LaFe6Pt2TlSb24 in R-3 by r2SCAN → average volume per atom 23.0 Å³ per atom
Ag2ZnSnO4 in P2/c by HSE06 → net magnetic moment μ 0.00 μB/atom
FeSb2C6O6F12 in P4/mnc by r²SCAN+U+rVV10 → average volume per atom 14.2 Å³ per atom
OsAl2 in P6222 by r2SCAN → heat of formation -0.61 eV per atom
Zr3C2Cl2 in P63/mmc by r2SCAN → average volume per atom 17.3 Å³ per atom
SnONH in C2/m by r²SCAN+rVV10, at 300 K with vibrations → vibrationally corrected r²SCAN volume at 300 K 11.43 Å³ per atom
MoO3 in Ama2 by r²SCAN+rVV10 → average volume per atom 12.4 Å³ per atom [experiment: MoO3 (Pnma): volume = 12.68 Å³/atom (diffraction)]
TiTa3C2N2 in R-3m by r2SCAN → average volume per atom 10.6 Å³ per atom
HfTi2B6 in P6/mmm by r2SCAN → calculated Eg 0.00 eV
PaUTi in P63/mmc by r2SCAN → crystallographic density Dx 14.21 g/cm³, energy above the convex hull of competing phases 23 meV atom⁻¹, crystal binding energy relative to isolated atoms 5.53 eV per atom, total DOS at the Fermi energy 0.65 per eV per atom
TlCrSnS4 in Pm by r2SCAN → attenuation length at a wavelength of 30.4 nm from time-dependent DFT 45.1 nm, attenuation length at a wavelength of 58.4 nm from time-dependent DFT 18.4 nm, TD-DFT reflectivity R at λ = 30.4 nm 0.16 %, TD-DFT reflectivity R at λ = 58.4 nm 6.4 %
CaZr2MoIn2 in P4/mmm, (001) facet by PBEsol → WF 2.55 eV
YTe2S in Cmcm, start: r²SCAN by G0W0@r²SCAN (remark: a lower bound) → excited-electron lifetime at 2 eV from one-shot GW 32.9 fs, single-shot GW inelastic MFP of excited electrons at 2 eV 16.0 nm
NaCu3O2 in R-3m by r²SCAN+U → ω_max(Γ) without LO-TO splitting 649 cm-1, fraction of the total IR intensity in the strongest line 67 %, IIR of the most intense line 733 km/mol per formula unit, total IR intensity per unit volume 12.62 km/mol per Å³, position of the strongest IR band 649 cm-1
GeSiAsP in R3m by r²SCAN+rVV10 → net magnetic moment μ 0.00 μB/atom
Y2ZrN3 in P-3m1, spin-orbit: if heavy by r2SCAN → ρph(300 K) along the most conductive axis 17.97 μΩ-cm, electrical resistivity anisotropy ratio (max/min) 1.81, phonon-limited resistivity at 77 K from the Ziman formula (r2SCAN, including any spin-orbit correction) 1.31 μΩ-cm, (1/ρ)(dρ/dT) of the phonon-limited resistivity at 300 K in r2SCAN with any SOC correction 0.464 % per K, Drude relaxation time at 300 K (r2SCAN, with any spin-orbit correction) 10.5 fs, bare plasma frequency from the r2SCAN functional, after any correction for spin-orbit effects 4.70 eV
TiNbO3N in P21 by r2SCAN → heat of formation -2.58 eV per atom
YB2C2 in P4/mbm, (112) surface by r2SCAN → WF 2.59 eV
LaSbS3 in P21/m by r²SCANh → average volume per atom 24.8 Å³ per atom
HfN in P63/mmc, (10-10) facet by r2SCAN → surface energy 2.15 J/m²
α-MoSi2 by r2SCAN → G 196 GPa, modulus of elasticity in tension 454 GPa [experiment: shear modulus = 191 GPa, Young's modulus = 406.9 GPa (ceramic, sintered, about 5% porosity)]
LuYCo4 in P-3m1, non-spin-polarized by r2SCAN → average volume per atom 14.3 Å³ per atom
wurtzite GaAs in P63mc, carriers: electrons, level: amset-hse06, length: 16, thickness: 5, oxide: 1, gates: 2, supply: 0.7, off: -8 by DEVSIM, from AMSET on HSE06's bands → nFET on-current Ion 1506 μA/μm
Cu2ZnAl in P4/mmm by r2SCAN → r2SCAN square-wire resistivity ρ (w = 8 nm, T = 300 K) 14.2 μΩ-cm
HfMo2O5 in Cmcm by r²SCAN+U → net magnetic moment μ 0.00 μB/atom
Cs4GaAlBi4 in Pnma by r2SCAN → calculated minimum direct energy gap 0.99 eV
ordered PtSe1.5S0.5 in P-3m1 by r²SCAN+rVV10 → heat of formation -0.43 eV per atom
Nb3Be2Ga2Si2 in Immm by r2SCAN → average volume per atom 14.2 Å³ per atom
BaHgS2 in Pnma, temperature: 300 by Boltzmann equation in PET-OMat, on a structure that the potential relaxed and DFT didn't → Tr(κL)/3 at 300 K (BTE, ML interatomic potential) 0.76 W m-1 K-1, phonon thermal conductivity in the direction of highest conductivity at 300 K from Boltzmann transport calculations with an ML potential 1.29 W m-1 K-1, smallest principal value of the MLIP-based BTE lattice thermal conductivity tensor at 300 K 0.46 W m-1 K-1, MLIP-based Boltzmann-transport lattice thermal conductivity anisotropy (highest/lowest direction) at 300 K 2.78, κL,avg (300 K, isotopically pure, BTE, MLIP) 0.76 W m-1 K-1, mean frequency-normalised phonon linewidth at 300 K from MLIP-based Boltzmann transport 6.91 %
Bi2MnTiO6 in R3 by r2SCAN → net magnetic moment μ 0.00 μB/atom
Cu2SCl in I-42d by r2SCAN → width of the transparency window above the lowest plasmon 0.20 eV, spectral bandwidth of optical hyperbolicity 0.00 eV, metric chroma (C*) 42, color coordinate L* 42, CIE a* -29, CIE 1976 colour parameter b* 31
MAX-phase Zr2InN by r2SCAN → net magnetic moment μ 0.00 μB/atom